Computed values

ordered Ta1.5Nb0.5O5 (Cm) by DFT-PBEsol (remark: doubtful) => directionally averaged hole effective mass (harmonic mean) 2.154 m0
C6H14Fe2N4O4Te2 (P-1) by rVV10 (remark: without LO-TO splitting) => highest phonon wavenumber at q = 0 (without LO–TO splitting) 3044 cm⁻¹
In2 Mo2 O8 Pb1 (R-3m) by DFT-PBEsol => formation energy -1.62 eV per atom
Mg5 Pt3 (Cmmm) by LAK => theoretical VBM–CBM gap 0.00 eV
Cd3 Pd4 (R-3), on the lattice of Pd4In3 by DFT-r2SCAN => average nearest-neighbor distance 2.779 angstrom, average distance from the Cd site to its 14 nearest neighbors 3.003 angstrom
As4 N3 O6 Rb1 (P6/mmm) by HSE06+D3(BJ) => strong-absorption edge at α = 10 × 10⁴ cm⁻¹ 4.965 eV, reflectivity at 589 nm 9.950 %, refractive index n (λ = 589 nm) 1.922, absorption index k at 589 nm 0.000, refractive index n (λ = 193 nm) 2.273, absorption index k at 193 nm 1.054
silicon dioxide (I41/amd), started as I41/amd by r2SCAN+D3(BJ)-ATM => minimum optical phonon frequency ω_min at the Γ point (imaginary modes negative) -37.40 cm⁻¹, average high-frequency dielectric constant 1.820, mean long-wavelength refractive index 1.349, birefringence (ne − no) -0.003 [measured: SiO2 (amorphous): electronic permittivity = 2.25; SiO2 (quartz, P3121): size of the birefringence = 0.009 (amethyst quartz); SiO2 (α-cristobalite): refractive index = 1.484 (single value)]
Cu1 Sb2 Sn1 (I-42d), at 3 GPa by DFT-r2SCAN => volume per atom 28.1 Å3/atom
MnCu3Te2Se2 (Cmm2) by SevenNet-l3i5 (machine-learned potential) => formation energy -0.22 eV per atom
Ga2 Mn1 S2 Se2 (P1) by DFT-HSE06 => total magnetic moment per atom 0.71 μ_B/atom
S6 Sr3 W1 (C2/m) by DFT-r2SCAN => median of the optical transition energies 1.818 eV
chromium(II) telluride (I-4m2) by DFT (LDA) (remark: not the ground state) => volume per atom 24.0 Å3/atom [measured: CrTe (P63/mmc): volume = 21.31 Å³/atom (diffraction)]
cubic antiperovskite Sr3SiO (Pm-3m) by B3PW91 => theoretical direct gap Eg,dir 0.738 eV [measured: Sr3SiO (Pnma): band gap = 0.84 eV (powder, diffuse reflectance)]
Al5 Ir1 Pt4 (P4/mmm) by HSEsol => theoretical VBM–CBM gap 0.00 eV
LiAlS2 (I-42d) by PET-OMAD-S (machine-learned potential) (remark: without LO-TO splitting) => highest phonon wavenumber at q = 0 (without LO–TO splitting) 430 cm⁻¹
Co4 Ni3 Pt1 (Pmm2) by DFT-PBEsol => volume per atom 11.1 Å3/atom